Mg4TaO5 (No. 87) was studied in PET-OMat-S (machine-learned potential) (remark: doubtful: the cell is unstable against strain in DFT), where its elastic constant C11 equals 216.6 GPa, its elastic constant C12 equals 124.7 GPa, its elastic constant C13 equals 66.45 GPa, its elastic constant C33 equals 206.8 GPa and its elastic constant C44 equals 39.36 GPa.
wurtzite SiGe (No. 186) was studied in PBEsol, where its formation energy equals 0.0 eV per atom.
Within LDA, Hf3Pt2SSe9 (P3m1) is found to have a formation energy of -1.0 eV per atom.
Within BEEF-vdW, rutile vanadium(IV) oxide (+2% uniaxial deformation along [110]) is found to have a magnetic moment of 0.3 μB per atom.
Within LDA, SrCuIn2Ge (No. 107) (in the SrAuIn2Ge lattice) is found to have a density of states within about 0.2 eV of the Fermi level of 0.240 states/eV per atom.
Within r2SCAN, AlB4N5 (No. 119) (pressure: 2.5 GPa) (remark: without LO-TO splitting) is found to have a highest zone-center phonon of 1221 cm⁻¹.
Within r²SCAN+rVV10, AcCuF6 (No. 12) (pressure: 5 GPa) is found to have a largest spin moment on one atom of 1.239 μB.
Ba2InO3Br (No. 129) (+2% (001) biaxial strain) was studied in G0W0+BSE, where its refractive index at 589 nm with excitons equals 2.089.
Au2CuAl (P4/mmm) was studied in MS-PBEl, where its density of states within about 0.2 eV of the Fermi level equals 0.267 states/eV per atom and its mean Fermi velocity equals 10.94 10⁵ m/s.
Within LDA, ZrGeO4 (Cmmm) is found to have a volume of 11 Å³ per atom. In experiments on ZrGeO4 (I41/a), the volume is 10.41 Å³/atom (diffraction).
HfNbTi2C4 (Cmmm) was studied in HSE06, where its calculated band gap equals 0.0 eV.
Within SevenNet-0 (machine-learned potential), Rb2TeO2F4 (No. 12) is found to have a volume of 18 Å³ per atom.
Within r²SCAN+D4, Bi2Sb4O8S (No. 2) is found to have a formation energy of -1.3 eV per atom.
ZnAl4Sb4S (No. 160) was studied in WC, where its hole mass (harmonic mean over directions) equals 0.197 m_e.
Within HSE06, Li2HfP2 (P-3m1) is found to have an elastic constant C44 of 56.83 GPa, a Poisson's ratio (Hill average) of 0.187, a longitudinal speed of sound in a polycrystal of 5.413 km/s, a transverse speed of sound in a polycrystal of 3.359 km/s and an elastic Debye temperature of 431.4 K.
In5GaS8 (No. 82) (pressure: 8 GPa) was studied in r2SCAN, where its lowest optical phonon at the zone centre (negative if imaginary) equals -73.44 cm⁻¹.